Calculated properties

When Sb(SeO3)F3 (space group P3) is calculated with vdW-DF-cx, the volume is 13.9 Å³/atom.

When YPt2B2C (space group I4/mmm) is calculated with r2SCAN meta-GGA, the volume is 12.8 Å³/atom.

When KNb8O14 (space group P2/m, #10) is calculated with r2SCAN meta-GGA, the volume is 13.4 Å³/atom.

When Hf4Te23 (space group C2/m, #12) is calculated with r2SCAN+D4, the volume is 35.5 Å³/atom.

We ran r2SCAN meta-GGA on Al5O6 (space group C2/m) and found that its volume is 11.4 Å³/atom.

When NaLiCdSnS4 (space group Pc) is calculated with HSE06+D3, the volume is 23.6 Å³/atom.

When SbAsO3 (space group Cc) is calculated with r2SCAN+rVV10, the volume is 16.8 Å³/atom. In the lab, SbAsO3 (P21/c) shows a volume of 16.22 Å³/atom (diffraction).

When Li10Lu10O19 (space group C2, #5) is calculated with r2SCAN meta-GGA, the volume is 12.3 Å³/atom.

We ran r2SCAN meta-GGA on rock-salt NpN and found that its volume is 15.3 Å³/atom.

We ran r2SCAN+rVV10 on SnSe2 (space group P2/m) and found that its volume is 26.3 Å³/atom. In experiments on SnSe2 (P-3m1), the volume is 25.64 Å³/atom (diffraction).

We ran r2SCAN+rVV10 on K2PtSb2 (space group Cmmm, #65) and found that its volume is 31.9 Å³/atom.

We ran r2SCAN meta-GGA on HfWC2 (space group R3m, #160) and found that its volume is 11.3 Å³/atom.

We ran r2SCAN meta-GGA on NiNb2O6 (space group P4_2/mnm, #136) and found that its volume is 11.3 Å³/atom. Experimentally, NiNb2O6 (Pbcn) has a volume of 11.16 Å³/atom (diffraction).

When PtAg (space group P4/mmm) is calculated with r2SCAN meta-GGA, the volume is 16.2 Å³/atom.

When Ag3SiO4 (space group R3c, #161) is calculated with r2SCAN meta-GGA, the volume is 13.1 Å³/atom.

We ran r2SCAN meta-GGA on Zr9Ga2C6 (space group C2/m, #12) and found that its volume is 16.1 Å³/atom.

We ran r2SCAN meta-GGA on 4H-BaRuO3 and found that its volume is 13.7 Å³/atom. Experiment gives BaRuO3 (R-3m) a volume of 13.78 Å³/atom (diffraction).

When Hf2S (space group P63/mmc) is calculated with r2SCAN+rVV10, the volume is 18.9 Å³/atom.

When FeSbO3 (space group P2_1/c, #14) is calculated with r2SCAN+U, the volume is 15.4 Å³/atom.

When BPH (space group Cm, #8) is calculated with r2SCAN meta-GGA, the volume is 11.3 Å³/atom.

When CaGa4 (space group I4/mmm, #139) is calculated with r2SCAN meta-GGA, the volume is 19.9 Å³/atom.

When RaAg2GeS4 (space group I222) is calculated with r2SCAN+rVV10, the volume is 24.2 Å³/atom.

When Cd30SnSe21S11 (space group Cm, #8) is calculated with r2SCAN+rVV10, the volume is 27.3 Å³/atom.

When TlV3O9 (space group C2/c, #15) is calculated with r2SCAN meta-GGA, the volume is 17.4 Å³/atom.